First-principles data

Crystal; Space group; Case; Functional; Remark; Result; experiment
HfO2; Pca2_1; Pb-on-Hf substitution (PbHf), 25% Pb; DD-r2SCANH; -; "computed maximum bandgap in the neighbourhood of the Fermi energy 4.062 eV; computed HOMO-LUMO energy gap ΔEHL 4.062 eV"; undoped HfO2 (monoclinic, P21/c): band gap = 5.7 eV
Ba2GeO6Zr; Fm-3m; -; TM; -; "computed maximum bandgap in the neighbourhood of the Fermi energy 4.131 eV; computed HOMO-LUMO energy gap ΔEHL 4.131 eV"; -
AgCs5O2Te; P4/mmm; neutral Te-on-Ag antisite (TeAg), 36-atom cell; r2SCAN+D4; doubtful: the run may have ended in a false, metastable or unconverged electronic or spin state; "computed maximum bandgap in the neighbourhood of the Fermi energy 1.446 eV; computed HOMO-LUMO energy gap ΔEHL 0.000 eV"; -
BaB2GeO6; R-3; Ga substituting for Ge, 1 in 7; PBEsol; -; "computed maximum bandgap in the neighbourhood of the Fermi energy 4.219 eV; computed HOMO-LUMO energy gap ΔEHL 0.000 eV"; -
HgZn2Te3; Cc; Cu substituting for Zn (site 2 of 2), 1 in 12; TM; -; "computed maximum bandgap in the neighbourhood of the Fermi energy 0.654 eV; computed HOMO-LUMO energy gap ΔEHL 0.000 eV"; -
Ba2In2O5; C2/m; -; r²SCAN; -; "computed maximum bandgap in the neighbourhood of the Fermi energy 2.320 eV; computed HOMO-LUMO energy gap ΔEHL 2.320 eV"; Ba2In2O5 (Ima2): optical gap = 2.94 eV (at an unstated temperature, by diffuse reflectance spectroscopy, on a polycrystal)
Ag2KP2Rb3; Pm; -; BLYP; -; "computed maximum bandgap in the neighbourhood of the Fermi energy 1.241 eV; computed HOMO-LUMO energy gap ΔEHL 1.241 eV"; -
rock-salt NSc; -; Pd-on-Sc substitution (PdSc), 1 in 16; HSE06; -; "computed maximum bandgap in the neighbourhood of the Fermi energy 0.922 eV; computed HOMO-LUMO energy gap ΔEHL 0.000 eV"; undoped NSc (Fm-3m): band gap = 0.9 eV
Al3In3P4Sb2; P1; neutral native Sb interstitial (Sb_i), 48-atom cell; HSE06; -; "computed maximum bandgap in the neighbourhood of the Fermi energy 0.482 eV; computed HOMO-LUMO energy gap ΔEHL 0.482 eV; total spin moment ms of the cell 1 μB; highest spin magnetic moment among all atomic sites 0.201 μB"; -
GeI3In; Cmcm; neutral I vacancy (VI) (site 2 of 2), 30-atom cell; AM05; doubtful: the moment doesn't fit the electron count, so bands are partly filled on this k-mesh; "computed maximum bandgap in the neighbourhood of the Fermi energy 1.499 eV; computed HOMO-LUMO energy gap ΔEHL 0.000 eV"; -
beta-MgMoO4; -; P-on-Mg substitution (PMg) (site 1 of 2), 12.5% P; B3LYP; -; "computed maximum bandgap in the neighbourhood of the Fermi energy 2.188 eV; computed HOMO-LUMO energy gap ΔEHL 2.188 eV; total spin moment ms of the cell 1 μB"; undoped MgMoO4 (C2/m): band gap = 4.97 eV (single crystal, optical absorption edge)
AgAlSnSe4; I-4; I substituting for Se, 1 in 20; DD-RSH-CAM; -; "computed maximum bandgap in the neighbourhood of the Fermi energy 1.194 eV; computed HOMO-LUMO energy gap ΔEHL 0.897 eV; total spin moment ms of the cell 1 μB; highest spin magnetic moment among all atomic sites 0.194 μB"; undoped AgAlSnSe4 (tetragonal): band gap = 1.85 eV
Cl4Cs2Pt; P4/mmm; Cu-on-Pt substitution (CuPt), 1 in 4; DD-RSH-CAM; -; "computed maximum bandgap in the neighbourhood of the Fermi energy 6.649 eV; computed HOMO-LUMO energy gap ΔEHL 6.649 eV; total spin moment ms of the cell 1 μB; highest spin magnetic moment among all atomic sites 0.855 μB"; -
InAlN2; Cm; Si substituting for Al (site 2 of 3), 1 in 8; HSE06; -; "computed maximum bandgap in the neighbourhood of the Fermi energy 2.093 eV; computed HOMO-LUMO energy gap ΔEHL 0.000 eV"; Al0.5In0.5N (alloy, wurtzite, P63mc): optical gap = 2.56 eV (film, sputtered on sapphire, degenerate n-type 10^20-10^21 cm-3, Burstein-Moss shifted)
Cl6Cs2MgMn; I4/mmm; Br-on-Cl substitution (BrCl), 1 in 18; GW (G₀W₀@r2SCAN); -; "computed maximum bandgap in the neighbourhood of the Fermi energy 5.571 eV; computed HOMO-LUMO energy gap ΔEHL 5.571 eV"; -
orthorhombic perovskite InO3Y; -; Sb-on-In substitution (SbIn), 1 in 8; DD-PBE0; -; "computed maximum bandgap in the neighbourhood of the Fermi energy 3.191 eV; computed HOMO-LUMO energy gap ΔEHL 3.191 eV"; undoped InO3Y (P63cm): band gap = 3.8 eV (powder, diffuse reflectance edge)
KAgHfF6; P312; -; HSE06; -; "computed maximum bandgap in the neighbourhood of the Fermi energy 5.341 eV; computed HOMO-LUMO energy gap ΔEHL 5.341 eV"; -
Ge3SSeTe; P1; neutral Li interstitial, 36-atom cell; HSE06; -; "computed maximum bandgap in the neighbourhood of the Fermi energy 0.848 eV; computed HOMO-LUMO energy gap ΔEHL 0.000 eV"; -
Ga3InSb4; P3m1; neutral Ga-on-In antisite (GaIn), 32-atom cell; M05-2X; -; "computed maximum bandgap in the neighbourhood of the Fermi energy 2.668 eV; computed HOMO-LUMO energy gap ΔEHL 2.668 eV"; undoped Ga0.75In0.25Sb (alloy, F-43m): band gap = 0.5 eV (polycrystal, 300 K, electrical and optical)
KZn2BO3Br2; R32; Cd substituting for Zn, 1 in 14; HSEsol; -; "computed maximum bandgap in the neighbourhood of the Fermi energy 5.052 eV; computed HOMO-LUMO energy gap ΔEHL 5.052 eV"; undoped KZn2BO3Br2 (R32): optical gap = 6.01 eV (UV absorption edge)
AgCa2F8La; I4/mmm; Sr-on-Ca substitution (SrCa), 1 in 4; RS-DDH; -; "computed maximum bandgap in the neighbourhood of the Fermi energy 7.874 eV; computed HOMO-LUMO energy gap ΔEHL 7.874 eV"; -
Mo3Se6Te2W; Cm; P-on-Se substitution (PSe) (site 6 of 6), 1 in 12; HSE06+D3(BJ); -; "computed maximum bandgap in the neighbourhood of the Fermi energy 0.380 eV; computed HOMO-LUMO energy gap ΔEHL 0.000 eV"; -
AuLi5O4; C2/m; S-on-O substitution (SO), 1 in 16; optB88-vdW; -; "computed maximum bandgap in the neighbourhood of the Fermi energy 1.887 eV; computed HOMO-LUMO energy gap ΔEHL 1.887 eV"; -
CdZnTe2; P3m1; -; LDA; -; "computed maximum bandgap in the neighbourhood of the Fermi energy 0.573 eV; computed HOMO-LUMO energy gap ΔEHL 0.573 eV"; -